With an optimally tuned hybrid with spin-orbit coupling, we obtain for KTaO3 (Pm-3m) a calculated band gap Eg of 3.95 eV. Experiment gives it a band gap of 3.5 eV (powder, diffuse reflectance).

Calculations on W2Fe5Al3 (No. 87) with r2SCAN yield a calculated band gap Eg of 0.00 eV.

With HSE06, we obtain for NaGaCr2O8 (C2/m) a calculated band gap Eg of 3.61 eV.

With GW (G0W0@r2SCAN), we obtain for BaSb2O6 (P-31m) (start: r²SCAN) a calculated band gap Eg of 5.66 eV.

Calculations on PrZn3 (Pnma) with PBE (remark: 4f levels left out) yield a calculated band gap Eg of 0.00 eV.

Calculations on Cs3LuCl6 (No. 87) with HSE06 yield a calculated band gap Eg of 6.32 eV.

With HSE06, we obtain for Ba3SiO (No. 221) a calculated band gap Eg of 0.00 eV. When Ba3SiO (orthorhombic inverse perovskite, Pnma) is measured, the band gap is 0.62 eV (ceramic, 300 K, diffuse reflectance).

With r2SCANh, we obtain for AgAl3S5 (No. 1) a calculated band gap Eg of 3.89 eV.

With r2SCAN+U, we obtain for CuMnF5 (No. 2) a calculated band gap Eg of 0.66 eV.

Calculations on rhombohedral rubidium germanium bromide (No. 160) with HSE06 yield a calculated band gap Eg of 1.83 eV. Experiment gives RbGeBr3 (perovskite) a band gap of 2.74 eV.

Calculations on Sr3In2As4 (No. 58) with HSE06 yield a calculated band gap Eg of 0.80 eV.

Calculations on CsLi2Cl3 (No. 115) with DD-r2SCANH with spin-orbit coupling yield a calculated band gap Eg of 9.03 eV.

With PBEsol, we obtain for Ag3Au5S4 (No. 166) a calculated band gap Eg of 1.73 eV.

Calculations on Lu2Hf3O9 (P1) with PBE yield a calculated band gap Eg of 4.14 eV.

With r2SCAN, we obtain for K2BiTeO6 (Fm-3m) a calculated band gap Eg of 0.00 eV.

With HSE06, we obtain for KAlAs2S5 (No. 5) a calculated band gap Eg of 3.25 eV.

With r2SCAN, we obtain for Li5Fe2N4 (No. 23) a calculated band gap Eg of 0.32 eV.

Calculations on ThAsN (No. 129) with r2SCAN yield a calculated band gap Eg of 0.00 eV.

With PBE, we obtain for B2 CoGa (No. 221) a calculated band gap Eg of 0.00 eV.

With r2SCANh, we obtain for TlY3F10 (No. 225) a calculated band gap Eg of 7.17 eV.

With HSE06, we obtain for NaFeIr2O8 (No. 13) a calculated band gap Eg of 1.52 eV.

Calculations on Pd2SiS4 (No. 129) with HSE06 yield a calculated band gap Eg of 1.54 eV.

Calculations on Ba2Sb (No. 139) with HSE06 yield a calculated band gap Eg of 0.00 eV.

Calculations on Cs2AuF5 (No. 123) with r2SCAN+rVV10 yield a calculated band gap Eg of 0.75 eV.